Crystal; Symmetry; Case; expt.; Theory; Remark; Result
tetragonal Ca4 Cd1 O5; I4/mmm; Na_{Ca}; -; the study of a defect (r2SCAN, against HSE06's band edges, with one trapped carrier's self-interaction removed); -; defect formation energy (DFE) with E_F at the center of the band gap, under defect-favoring growth conditions -0.30 eV
rhombohedral Be2 Mg1 S3; R3m; -; -; HSE06 hybrid DFT; -; net magnetization 0.00 μB/atom
rhombohedral Ca2 Li2 Mg1 Sn2 Te6; R3m; -; -; r2SCAN+rVV10; -; net magnetization 0.00 μB/atom
Sm2MgSiO6; P21/c; -; -; HSE06 hybrid DFT; 4f levels left out; calculated E_g 6.37 eV
tetragonal Cu2 Li2 N2 Sr1; P4/mbm; -; -; r2SCAN meta-GGA; -; "shear modulus 46 GPa; Young's modulus 117 GPa"
tetragonal B1 F5 Ni1; I-4; -; -; r2SCAN+U+rVV10; -; calculated minimum direct band gap 5.20 eV
orthorhombic C12 Ge1 Si11(010) surface; Pmc2₁; against: water; -; r2SCAN+rVV10; -; "ionization energy (IE) calculated with a semilocal XC functional 5.47 eV; electron affinity (semilocal DFT) 3.07 eV"
ZnO; Cmcm; -; ZnO (P63mc): volume 11.90 Å³/atom (293 K, diffraction); r2SCAN meta-GGA; -; V/N 10.4 Å³ per atom